gaseous In(SiH3), name: (silyl)indium by ωB97M-V//ωB97X-D3(BJ) (remark: not checked against measurements) → VIE 7.46 eV, adiabatic ionisation energy 7.17 eV, vertical first electron affinity 0.64 eV, adiabatic electron affinity (AEA) 0.71 eV, anion vertical detachment energy 0.74 eV
aqueous conversion of [HfCl(OH)2(H2O)4]⁺ (pentagonal bipyramidal, singlet) to [HfCl(OH)2(H2O)5]⁺ (dodecahedral, singlet), stoichiometry completed with H₂O(l) by ωB97M-V/SMD//B3LYP-D4 with 12 explicit outer waters and a learned potential's vibrations (remark: not checked against measurements; unsure by about 10 kJ/mol) → standard Gibbs energy difference (products − reactants) at 25 °C 28.0 kJ/mol
*PF2O → *PF2 + *O over Ru(0001) by optB88-vdW//rev-vdW-DF2 (remark: the same calculation in rev-vdW-DF2 missed its lab check) → activation barrier relative to the adsorbed reactant 1.16 eV
tetragonal KAu4In2 in No. 140 by r2SCAN → a-axis lattice constant 8.769 angstrom, c-axis lattice parameter 8.387 angstrom; vs experimental value: a = 8.668, c = 8.368 Å (293 K, diffraction)